GeSb2Se4 (R3m, #160), isolated sheet, 1 layer
functional: PET-OMat-S (machine-learned potential)
remark: doubtful: it includes the strain energy of another functional's geometry
formation enthalpy: -0.23 eV per atom

tr6-CaSi2
functional: PBEsol
formation enthalpy: -0.43 eV per atom
experiment: formation enthalpy -113 kJ/mol (give or take 0.017, at 298 K, from vapour pressures by Knudsen effusion)